First-principles data

1. CuIr2Mo (space group I4/mmm): r2SCAN-L enthalpy of formation -0.15 eV per atom
2. ScTaY (space group I4mm): r2SCAN enthalpy of formation 0.24 eV per atom
3. nickel monosilicide (space group P4/nmm): MS1 enthalpy of formation -0.35 eV per atom; vs observed: NiSi (Pnma): formation enthalpy = -86.3 kJ/mol
4. As2PbSi (space group I-42d): TPSS enthalpy of formation 0.02 eV per atom
5. Sr2CaSnTe3Se (space group Pm): r2SCAN enthalpy of formation -1.60 eV per atom
6. B2HfW (space group Amm2): optB88-vdW enthalpy of formation -0.64 eV per atom
7. Cl6Cs2LuNa double perovskite: N12 enthalpy of formation -2.07 eV per atom; vs observed: formation enthalpy = -2390 kJ/mol, or -2.48 eV/atom (ideal cryolite (elpasolite), cubic, single crystal, 298 K, solution calorimetry with thermochemical cycle)
8. S3TeZr2 (space group P3m1): r2SCAN+D3(BJ) enthalpy of formation -1.66 eV per atom
9. CuGa2V (space group P4/mmm): r2SCAN+D3(BJ)-ATM enthalpy of formation -0.22 eV per atom
10. S3SeVW (space group P3m1): HSE06+D3(BJ) enthalpy of formation -1.00 eV per atom
11. Al3As4Ga3Sb2 (space group Cm): WC (remark: doubtful: it includes the strain energy of another functional's geometry) enthalpy of formation -0.26 eV per atom
12. CdF6Na2 (space group Fm-3m): PBEsol enthalpy of formation -1.74 eV per atom